rhombohedral elemental antimony(0001) surface (space group R3̄m), 7.4 Å slab / LDA (VWN) (remark: doubtful: it includes the strain energy of another functional's geometry) / γ_surf 0.35 J/m2
In2AlAs2Sb (space group Imm2), Pb substituting for In (next to 4 As), 1 in 10 / GGA-PBEsol (remark: doubtful) / unit-cell parameter c 18.42 Å
monoclinic ordered MoTe₁.₅S₀.₅ (space group Cm) / DFT-LDA (remark: doubtful: it includes the strain energy of another functional's geometry) / formation energy -0.47 eV per atom
orthorhombic germanium(II) sulfide, sheet, 3-layer stack / DFT-LDA / electron affinity χ 3.97 eV [measured: GeS (Pnma): electron affinity = 4.11 eV (photoemission ionisation energy minus band gap)]
orthorhombic Mo₂HfSi₆ (space group C222) / rev-vdW-DF2 (remark: doubtful: it includes the strain energy of another functional's geometry) / formation energy -0.43 eV per atom
InGa2As2Sb (space group P3m1), Te substituting for Sb, 1 in 4 / MACE-MPA-0 (machine-learned potential) / substitution energy E_sub -0.16 eV
monoclinic Cu₄Ni(100) surface (space group C2/m), 7.1 Å slab / DFT-LDA / work function Φ 4.97 eV
hexagonal Sn₃GaHf₅ (space group P6₃/mcm) / DFT-LDA / electronic density of states near the Fermi level (within about 0.4 eV) 0.556 states/eV per atom